Calculations on CCl2F2 (No. 43) with MACE-MPA-0+D3(BJ) (machine-learned potential) (remark: doubtful: it relaxed to a cell whose proportions differ from the given one's by over 8%) yield a mean atomic volume of 20.4 A^3/atom.

Calculations on Ca2AsPS6 (R3) (+1% biaxial strain in the (0001) plane) with r²SCAN+D3(BJ) yield a mean atomic volume of 24.5 A^3/atom.

Calculations on Hg3SSeTe (Imm2) with revTPSS yield a mean atomic volume of 30.6 A^3/atom.

With PET-OMAD-S (machine-learned potential), we obtain for Ga3BP4 (No. 25) a mean atomic volume of 17.6 A^3/atom.

Calculations on NaBaSF (P4/nmm) with PBEsol+D3(BJ) yield a mean atomic volume of 21.3 A^3/atom.

With r2SCAN meta-GGA, we obtain for MnFeGa (No. 107) (remark: doubtful) a mean atomic volume of 13.3 A^3/atom.

Calculations on ordered In0.5Al0.25Ga0.25Se (No. 1) (+1.6% equibiaxial strain in (001)) with PET-MAD-S 1.6 (machine-learned potential) yield a mean atomic volume of 28.3 A^3/atom.

With WC, we obtain for GeSiO4 (Cmmm) (at 4 GPa) a mean atomic volume of 8.6 A^3/atom.

Calculations on YAgTe2 (P-3m1) with GGA-PBEsol yield a mean atomic volume of 27.3 A^3/atom.

With r2SCAN meta-GGA, we obtain for RuAl7 (No. 123) a mean atomic volume of 15.1 A^3/atom.

Calculations on CuAgIn2Se4 (I-4) with SOGGA yield a mean atomic volume of 25.4 A^3/atom.

Calculations on Zn3GaAl (P63mc) with SG4 yield a mean atomic volume of 15.2 A^3/atom.

Calculations on Ca2O2Cl3 (No. 12) (-1% [100] uniaxial strain) with GGA-PBEsol yield a mean atomic volume of 21.5 A^3/atom.

Calculations on Ta2MoPd (No. 123) with HSE06 hybrid DFT yield a mean atomic volume of 16.5 A^3/atom.

With PET-OMat-S (machine-learned potential), we obtain for chalcopyrite CuGaSe2 a mean atomic volume of 22.6 A^3/atom. When CuGaSe2 (I-42d) is measured, the volume is 21.76 Å³/atom (293 K, diffraction).

With vdW-DF3-opt1, we obtain for Ta3Tl (No. 123) (at 4.5 gigapascals) a mean atomic volume of 18.3 A^3/atom.

With r2SCAN meta-GGA, we obtain for Cd2ZnSe3 (No. 44) a mean atomic volume of 26.6 A^3/atom.

With GGA-PBEsol, we obtain for Cu2Au (Immm) a mean atomic volume of 13.3 A^3/atom.

With mBEEF, we obtain for LiC2O2 (No. 12) (-1% equibiaxial strain in (010)) a mean atomic volume of 10.8 A^3/atom.

Calculations on SbSeCl (P3m1) with PET-OMat-S+D3(BJ) (machine-learned potential) yield a mean atomic volume of 27.9 A^3/atom.

Calculations on TaRuGe (No. 187) with GGA-PBEsol yield a mean atomic volume of 15.1 A^3/atom.

With GGA-PBEsol, we obtain for Ba2InO3Br (No. 129) a mean atomic volume of 19.7 A^3/atom.

With HSE06 hybrid DFT, we obtain for MoIrSi (No. 74) a mean atomic volume of 13.9 A^3/atom.

With r²SCAN+D3(BJ)-ATM, we obtain for CdV2O6 (No. 38) a mean atomic volume of 16.9 A^3/atom. As measured, CdV2O6 (C2/m) has a volume of 12.01 Å³/atom (diffraction).